DFT results

[hybrid DFT (HSE06)] stannite Cu2ZnGeS4 [I-42m], +2.4% uniaxial strain along [001] (remark: without LO-TO splitting): highest zone-center phonon frequency = 386 cm⁻¹
[SOGGA11] GaAlNP [P3m1, no. 156], -0.75% uniaxial strain along [11-20] (remark: without LO-TO splitting): highest zone-center phonon frequency = 706 cm⁻¹
[optB88-vdW] 3R-NbS2, +1% biaxial strain in the (0001) plane (remark: without LO-TO splitting): highest zone-center phonon frequency = 373 cm⁻¹ [expt.: unstrained NbS2 (3-layer polytype, R3m): highest zone-centre phonon = 450 cm⁻¹ (Raman spectroscopy)]
[GFN1-xTB (tight binding)] In4P3As [P3m1] (remark: without LO-TO splitting): highest zone-center phonon frequency = 346 cm⁻¹
[vdW-DF2] 1T-NbTe2, +2.25% uniaxial strain along [11-20] (remark: without LO-TO splitting): highest zone-center phonon frequency = 218 cm⁻¹ [expt.: unstrained NbTe2 (monoclinic distorted 1T, C2/m): highest zone-centre phonon = 254.1 cm⁻¹ (Raman spectroscopy)]
[DFT (PBEsol)] fergusonite LaNbO4 (remark: without LO-TO splitting): highest zone-center phonon frequency = 783 cm⁻¹ [expt.: highest zone-centre phonon = 803 cm⁻¹ (at room temperature, by Raman spectroscopy, on a polycrystal)]
[optPBE-vdW] LaIr2 [Fd-3m] (remark: without LO-TO splitting): highest zone-center phonon frequency = 187 cm⁻¹
[DFT (PBEsol)] MnZrF6 [R-3, no. 148], on the lattice of MnVF6 (remark: without LO-TO splitting): highest zone-center phonon frequency = 607 cm⁻¹
[DFT (PBEsol)] NaRa2O6Br [Fm-3m, no. 225], -1.5% biaxial strain in the (001) plane (remark: without LO-TO splitting): highest zone-center phonon frequency = 637 cm⁻¹
[DFT (PBEsol)] KTaO3 [R-3, no. 148] (remark: without LO-TO splitting): highest zone-center phonon frequency = 776 cm⁻¹ [expt.: KTaO3 (phase not stated): highest zone-centre phonon = 837 cm⁻¹ (12 K, LO4 mode, infrared)]
[DFT (PBEsol)] Au3PtGa4 [P4/mmm] (remark: without LO-TO splitting): highest zone-center phonon frequency = 197 cm⁻¹
[DFT (PBEsol)] SnGe2O6 [Ima2, no. 46], on the lattice of SnSi2O6 (remark: without LO-TO splitting): highest zone-center phonon frequency = 1016 cm⁻¹
[hybrid DFT (HSE06)] BeHg3S2Se2 [Fmm2, no. 42], +2% biaxial strain in the (001) plane, other dimensions held (remark: without LO-TO splitting): highest zone-center phonon frequency = 494 cm⁻¹
[DFT (PBEsol)] Pt2Au3 [R-3m, no. 166] (remark: without LO-TO splitting): highest zone-center phonon frequency = 167 cm⁻¹
[hybrid DFT (HSE06)] PtNi3Al4 [Cmmm] (remark: without LO-TO splitting): highest zone-center phonon frequency = 377 cm⁻¹
[hybrid DFT (HSE06)] CoSi [Pnma], -0.5% uniaxial strain along [010] (remark: without LO-TO splitting): highest zone-center phonon frequency = 470 cm⁻¹ [expt.: unstrained CoSi (B20 cubic, P213): highest zone-centre phonon = 423.4 cm⁻¹ (single crystal, 40 K, inelastic neutron scattering)]
[r2SCAN+D3(BJ)] Hf2TiSe4S2 [C2/m, no. 12] (remark: doubtful: differences from other cells or methods may come from unequal k-meshes, smearings or other settings; without LO-TO splitting): highest zone-center phonon frequency = 323 cm⁻¹
[hybrid DFT (HSE06)] filled β-cristobalite-type CsTaN2 (remark: without LO-TO splitting): highest zone-center phonon frequency = 1137 cm⁻¹
[DFT (PBEsol)] Ir7Ga [Fm-3m, no. 225] (remark: without LO-TO splitting): highest zone-center phonon frequency = 219 cm⁻¹
[rVV10] α-CF4, at 1 GPa (remark: without LO-TO splitting): highest zone-center phonon frequency = 1214 cm⁻¹
[DFT (PBEsol)] Cu2SnS3 [Cc], +1% uniaxial strain along [001], other dimensions held (remark: without LO-TO splitting): highest zone-center phonon frequency = 342 cm⁻¹
[DFT (PBEsol)] InSb2O4Br [P4/mmm, no. 123] (remark: without LO-TO splitting): highest zone-center phonon frequency = 551 cm⁻¹
[DFT (r2SCAN)] CdGa2O4 [P-42m], +1.2% biaxial strain in the (001) plane (remark: without LO-TO splitting): highest zone-center phonon frequency = 680 cm⁻¹
[DFT (r2SCAN)] AsCrF6 [R-3, no. 148] (remark: without LO-TO splitting): highest zone-center phonon frequency = 579 cm⁻¹